First-principles data

## VKTe2 in P-3m1, No. 164
r2SCAN+rVV10 results
enthalpy of formation: -0.81 eV per atom

## hematite (diiron trioxide)
DFT-PBE results
ρ: 4.95 g/cc
cohesion energy: 4.86 eV per atom
measured: density = 5.26 g/cm³ (α (hematite)), cohesive energy = 4.97 eV per atom

## NaB2F7 in Pnn2, No. 34
DFT-PBE results
mean atomic volume: 18.4 A^3/atom

## Pb6NdLi in P4/mmm, No. 123
DFT-r2SCAN results
remark: 4f levels left out
calculated band gap: 0.00 eV

## MnNi2LiO4 in C2/c, No. 15
r2SCAN+U results
ρ: 5.56 g/cc
energy relative to the most stable decomposition products: 47 meV atom⁻¹

## Ir2RhMn in P4/mmm, No. 123
DFT-PBE results
calculated band gap: 0.00 eV

## Mn3NaO6 in C2/m, No. 12
DFT-PBE results
enthalpy of formation: -1.75 eV per atom

## CoTa2B2 in P4/mbm, No. 127, ISPIN = 1
DFT-PBE results
ρ: 13.15 g/cc
cohesion energy: 7.40 eV per atom
DOS at the Fermi level: 0.92 per eV per atom

## Mg2O3H3Cl in Pm, No. 6
rev-vdW-DF2 results
enthalpy of formation: -1.88 eV per atom
measured: (Mg(OH)2)3MgCl2 (phase not stated): formation enthalpy = -3462.2 kJ/mol (298 K)

## Sb2TeSe2 in P2_1/m, No. 11
r2SCAN+rVV10 results
calculated band gap: 0.56 eV

## Li2GeBr4 in P4/mmm
r2SCAN+rVV10 results
total magnetic moment per atom: 0.00 μ_B/atom

## In9Zn in C2/m, No. 12, ISPIN = 1
DFT-r2SCAN results
mean atomic volume: 25.2 A^3/atom

## ZnCu2B2S5 in C222_1, No. 20
DFT-r2SCAN results
total magnetic moment per atom: 0.00 μ_B/atom

## Sr3Ho2O6 in R-3c
DFT-HSE06 results
remark: 4f levels left out
calculated minimum direct energy gap: 5.13 eV

## Zr3Nb7C3 in P4/mmm
DFT-r2SCAN results
enthalpy of formation: -0.44 eV per atom

## MnSrTeO6 in P312, No. 149
DFT-HSE06 results
calculated band gap: 4.31 eV

## TmPd5In3 in P3m1
DFT-PBE results
enthalpy of formation: -0.61 eV per atom

## CrFeCs6S6 in Cm, No. 8
DFT-r2SCAN results
calculated minimum direct energy gap: 0.79 eV

## barium calcium carbonate (BaCa(CO3)2) in R-3, No. 148
DFT-r2SCAN results
mean atomic volume: 14.2 A^3/atom
measured: BaCa(CO3)2 (P21): volume = 13.45 Å³/atom (diffraction)

## CaBe2N2 in P-3m1
DFT-r2SCAN results
enthalpy of formation: -1.18 eV per atom

## Ca3MgSn2 in I-42d
DFT-HSE06 results
calculated minimum direct energy gap: 1.10 eV

## bridgmanite (MgSiO3) in Pnma
DFT-r2SCAN results
clamped-ion permittivity ε∞ computed with the r2SCAN functional: 3.18
measured: MgSiO3 (Pbca): electronic permittivity = 2.76 (along a, 60 K, polarised infrared reflectance)

## lithium monoboride (LiB) in Fd-3m, No. 227
DFT-r2SCAN results
total magnetic moment per atom: 0.00 μ_B/atom

## HfHgN2 in R-3m, No. 166
DFT-HSE06 results
calculated minimum direct energy gap: 2.44 eV